r²SCAN gives MnP-type nickel monosilicide (space group Pnma) a phonon-limited resistivity at 300 K along the best direction in r2SCAN of 8.71 μΩ cm, a ratio of the highest to the lowest resistivity by direction in r2SCAN of 1.08, a phonon-limited resistivity at 77 K by Ziman's formula in r2SCAN of 1.00 μΩ cm, a rise of the phonon-limited resistivity with temperature at 300 K in r2SCAN of 0.392 % per K, a Drude lifetime of the electrons at 300 K in r2SCAN of 18.3 fs and a plasma energy in r2SCAN of 5.41 eV. In experiments on it, the plasma energy is 3.8 eV (Drude fit to optical constants).

an independent-particle absorption spectrum (r2SCAN, shifted to HSE06's gap) gives K₂GeTe₄ (space group P2₁/c) (gap: HSE06, wavelength: 589, thickness: 500) a calculated height of the onset of absorption above the band gap of 0.11 eV, a refractive index at 589 nm of 3.18 and a birefringence at 589 nm of 0.241.

an independent-particle absorption spectrum (r2SCAN, shifted to HSE06's gap) gives AsTeSe₂ (space group P1) (gap: HSE06, wavelength: 589, thickness: 500) a calculated height of the onset of absorption above the band gap of 0.55 eV, a refractive index at 589 nm of 3.30 and a birefringence at 589 nm of 1.013.

Boltzmann equation in r2SCAN predicts that Zn₄BeS₅ (space group I4̄) (temperature: 300) has a mean lattice thermal conductivity in r2SCAN at 300 K of 18.0 W/(m K), a lattice thermal conductivity in its worst direction at 300 K by the Boltzmann equation in r2SCAN of 17.22 W/(m K), a ratio of the best direction's lattice thermal conductivity to the worst's at 300 K by the Boltzmann equation in r2SCAN of 1.06, a mean width of the phonons, as a share of their frequency, at 300 K by the Boltzmann equation in r2SCAN of 0.92 % and a share of the lattice thermal conductivity that is tunnelling between modes at 300 K by the Boltzmann equation in r2SCAN of 0.61 %.